First-principles data

## barium bismuth sulfide (Ba4Bi2S) (I4/mmm)
AM05 results
ΔEf: -1.28 eV/atom

## Fe2GeO5 (Cmcm)
HSE06 results
maximum site-projected spin moment: 4.111 μB

## SrNiF4 (Cmc21), (010) surface, 14.3 Å film
GGA-PBEsol results
remark: not the ground state
calculated Eg: 0.74 eV

## intermetallic Sc4AgCu2Ga (R-3m), (10-10) slab, 5.4 Å film
HSE06 results
D(E) averaged from about 0.2 eV below to about 0.2 eV above EF: 0.563 states/eV per atom

## CuAgAu2In2Al2Te8 (C2)
LC-ωPBE results
calculated Eg: 5.33 eV

## Sn2Si7C (R3m), (11-20) slab, 7.7 Å film
LDA results
D(E) averaged from about 0.2 eV below to about 0.2 eV above EF: 0.339 states/eV per atom

## lanthanum palladium manganese germanide (LaPdMnGe2) (I-4m2), neutral antisite palladium on the lanthanum sublattice (Pd_{La}), 25-atom cell, from the pure elements
r²SCAN results
ΔEf: 3.86 eV

## dipotassium peroxide (Cmce), (110) slab, 7.2 Å film
LDA results
ionisation energy: 2.44 eV

## Pb2Sn2Te3S (P4/mmm)
SevenNet-0 (machine-learned potential) results
c44: 13.48 GPa
highest Gamma-point phonon wavenumber of the calculated cell: 87.94 cm⁻¹
Poisson's ratio (Hill): 0.293
isotropic aggregate VP: 3.333 km s⁻¹
transverse acoustic velocity vT in polycrystalline form: 1.805 km s⁻¹
Debye temperature ΘD from the average sound velocity: 187.9 K

## Mg3Zn3S4Se2 (P3m1)
r²SCAN results
lattice parameter along the a axis: 3.971 Å
unit-cell parameter c: 19.52 Å

## ScTi4Rh5 (P4/mmm), (101) surface, 11.7 Å film
LDA results
D(E) averaged from about 0.2 eV below to about 0.2 eV above EF: 0.875 states/eV per atom

## Cu3ZnAl2 (Imma)
GGA-PBEsol results
average volume per atom: 12.6 A^3/atom

## Cs2NaLaBr4Cl2 (I4/mmm)
GGA-PBEsol results
remark: doubtful: the cell and its end members may not have kept one structure
excess enthalpy over a mechanical mixture of I4/mmm Cs2NaLaCl6 and I4/mmm Cs2NaLaBr6: 0.722 meV/atom

## AgAu3Al4S2Te6 (P1)
r²SCAN results
remark: doubtful: it includes the strain energy of another functional's geometry
ΔEf: -0.46 eV/atom

## indium orthoarsenate (I4_1/amd), (100) slab, 10.3 Å film
GAM results
remark: doubtful: it includes the strain energy of another functional's geometry
surface energy γ: 0.36 J m⁻²

## tin telluride (SnTe5), (100) slab, about 11 Å thick, with S for the outermost Te
GGA-PBEsol results
avg. NN distance rNN: 2.709 Å
thickness between the outermost atoms: 7.714 Å
substituent–host nearest-neighbor distance in the film: 2.547 Å

## magnesium cadmium zinc sulfide (MgCdZn6S8) (P-42m), mercury dopant on a zinc site (Hg_{Zn}) (site 1 of 3), 1 in 12
MACE-MPA-0+D3(BJ) (machine-learned potential) results
substitution energy E_sub: 1.38 eV

## ordered Hf0.5Ti1.5P (I4mm)
r²SCAN results
lattice parameter along the a axis: 3.622 Å
unit-cell parameter c: 14.07 Å
theoretical density: 6.907 g cm⁻³
avg. NN distance rNN: 2.597 Å
shortest interatomic distance: 2.561 Å

## Heusler Co2MnGa
BLYP results
D(E) averaged from about 0.4 eV below to about 0.4 eV above EF: 0.698 states/eV per atom
degree of spin polarisation around EF: 57.64 %
maximum site-projected spin moment: 2.671 μB
experiment: ordered moment = 3 μB (L21, for Mn)

## intermetallic Sr4Zn (I4/m), (101) slab, 3.7 Å film
GGA-PBEsol results
surface energy γ: 0.52 J m⁻²

## rubidium calcium trifluoride (P4/mbm)
GGA-PBEsol results
remark: doubtful
directionally averaged hole effective mass (harmonic mean): 4.178 m_e

## TiSi3O8 (Pmmm), neutral vacant oxygen site (Va_{O}) (site 4 of 4), 36-atom cell
HSE06 results
calculated maximum gap around the Fermi energy: 2.453 eV
calculated energy gap between occupied and unoccupied states: 0.452 eV

## yttrium palladium antimonide (Y2Pd6Sb3) (P-62m), (10-10) slab, 13.1 Å film
optB86b-vdW results
D(E) averaged from about 0.2 eV below to about 0.2 eV above EF: 0.490 states/eV per atom

## intermetallic HfCoAl2, (001) slab, about 13 Å thick (on the ordered crystal's own axes), with Sn for the outermost Al
mBEEF results
D(E) averaged from about 0.2 eV below to about 0.2 eV above EF: 0.673 states/eV per atom

## thallium rhenium bromide (Tl2ReBr6) (C2/m), two-dimensional (2D) nanosheet, 1 layer
LDA results
remark: not the ground state
maximum site-projected spin moment: 2.318 μB

## SnGe5SSe5 (Pm), neutral antisite germanium on the selenium sublattice (Ge_{Se}) (site 3 of 5), 24-atom cell
r²SCAN results
calculated energy gap between occupied and unoccupied states: 0.000 eV

## copper tetraiodomercurate (P-42m), gallium dopant on a mercury site (Ga_{Hg}), 1 in 4
PET-OMat-S (machine-learned potential) results
substitution energy E_sub: 0.04 eV

## Zr2Rh2Au (P4/mbm), (100) surface, 11.0 Å film
GGA-PBEsol results
remark: doubtful: the cells may differ in a second way, such as a distortion that only some of them made, so their differences needn't come from the stated change
surface energy γ: 1.98 J m⁻²

## intermetallic Ti2CrRh (P4/mmm), neutral antisite titanium on the chromium sublattice (Ti_{Cr}), 32-atom cell, from the pure elements
PET-OMat-S (machine-learned potential) results
ΔEf: 0.25 eV

## calcium pyrotantalate (C2/m), hafnium dopant on a tantalum site (Hf_{Ta}), 1 in 6
r2SCAN+rVV10 results
substitution energy E_sub: 1.94 eV

## magnesium chromium gallium sulfide (MgCrGaS4) (Imma), neutral vacant magnesium site (Va_{Mg}), 28-atom cell
HSE06 results
calculated maximum gap around the Fermi energy: 0.787 eV
calculated energy gap between occupied and unoccupied states: 0.000 eV
total spin moment ms of the cell: 10 μB
maximum site-projected spin moment: 3.056 μB

## LiInSe2 (I41/amd)
HSE06 results
calculated Eg: 1.09 eV
experiment: LiInSe2 (Pna21): band gap = 2.83 eV (300 K, UV-vis-NIR transmission)